First-principles data

WC predicts that monoclinic MgS2Te2Zn3 in Pm, No. 6 (remark: doubtful) has an orientationally averaged effective hole mass (harmonic average) of 0.328 m₀.
HSE06 gives the (11-20) surface of rhombohedral In5SSe2Te2 in R3m, No. 160 (8.3 Å slab) a vacuum work function of 4.39 eV.
r2SCAN predicts that orthorhombic Al3Au4 in Fmmm, No. 69 has an average volume per atom of 16.5 Å3/atom.
mBEEF gives a neutral vanadium antisite on the Zr site in cubic V4WZr in F-43m, No. 216 (24-atom supercell, elemental reference states) (remark: doubtful: it includes the strain energy of another functional's geometry) a defect formation enthalpy ΔHf of 0.47 eV.
rev-vdW-DF2 gives neutral V_In in trigonal In2Mg6Rh in P31m, No. 157 (periodic cell with 54 atoms) a density of electronic states g(E) within roughly 0.4 eV on either side of the Fermi level of 0.370 states/eV per atom.
HSE06 predicts that delta-NOTa has a calculated direct band gap of 3.069 eV. When NOTa (C2/m) is measured, the smallest direct gap is 2.59 eV (powder, optical).
PBEsol gives the (010) surface of CuHgO2 in C2/m (4.5 Å film) an electron affinity χ of 5.14 eV.
rVV10 gives a nanosheet of orthorhombic BrClO2Tl2 in Pmm2, No. 25 (2-layer-thick film) a cleaving energy of 0.29 J m-2.
WC gives a neutral Ag interstitial in Ag3AsO4 in P-1 (32-atom cell) a calculated E_gap (HOMO-LUMO) of 0.000 eV.
PBEsol predicts that Ge_Al (site 2 of 2) in monoclinic ordered Ga0.4Al0.6P in C2, No. 5 (substitution level 1/9) has an energy of substitution of 1.93 eV.
GAM gives the (100) surface of CaB2C2 in I4/mcm (5.3 Å film) an electron affinity χ of 2.73 eV.
BEEF-vdW predicts that the (100) surface of orthorhombic AlRh5 in Cmmm, No. 65 (11.3 Å slab) (remark: doubtful: it includes the strain energy of another functional's geometry) has an E_surf of 2.20 J m-2.
HSE06 gives the (100) surface of tetragonal Cs2I4Mg in I4/mmm, No. 139 (14.5 Å slab) an E_surf of 0.10 J m-2.
r2SCAN+rVV10 gives the (010) surface of orthorhombic Ge2Sc7Te2 in Imm2, No. 44 (20.6 Å slab) a density of electronic states g(E) within roughly 0.2 eV on either side of the Fermi level of 0.919 states/eV per atom.
SCAN+rVV10 gives Mo_Sn in A15 niobium stannide (substitution level 1/8) (remark: doubtful: it includes the strain energy of another functional's geometry) an energy of substitution of 0.57 eV.
PBEsol predicts that Rh4Co in C2/m has an average volume per atom of 13.0 Å3/atom.
r2SCAN+rVV10 predicts that In_Al in Rh2O3(II)-type aluminium oxide (substitution level 1/16) (remark: doubtful: it includes the strain energy of another functional's geometry) has an energy of substitution of 4.43 eV.
HSE06 gives the (110) surface of monoclinic Ag5SeTe2 in C2/c, No. 15 (8.7 Å slab) a valence band maximum below the vacuum level of 5.62 eV.
PBEsol predicts that a (0001)-oriented slab of elemental barium (thickness ~14 Å, Ca replacing the outermost Ba atoms) has a vacuum work function of 2.58 eV.
r2SCAN predicts that neutral Ag_Pd in hexagonal AgAu3Pd3 in P63/m, No. 176 (periodic cell with 28 atoms) has an average outward movement of the atoms coordinating the defect site of 0.013 Å and a maximum atomic displacement in the host lattice of 0.024 Å.
HSE06 gives the (010) surface of TiIr in Cmcm (8.2 Å film) (remark: doubtful: it includes the strain energy of another functional's geometry) an E_surf of 2.69 J m-2.
LDA gives Sc_Ag in rhombohedral AISe in R-3m, No. 166 (with 14.3% scandium) a density of electronic states g(E) within roughly 0.4 eV on either side of the Fermi level of 0.183 states/eV per atom.
PBEsol gives triclinic ClInS4Sb2 in P-1, No. 2 an a of 3.833 Å, a c-axis lattice parameter of 8.196 Å and an average distance from S to its 3 nearest neighbors of 2.617 Å.
optPBE-vdW predicts that the (100) surface of Pu2Ni2Sn in P4/mbm (3.5 Å film) (remark: not the ground state) has a density of electronic states g(E) within roughly 0.2 eV on either side of the Fermi level of 3.275 states/eV per atom, a spin polarization near EF of 81.09 % and a largest atomic spin magnetic moment of 5.342 Bohr magnetons.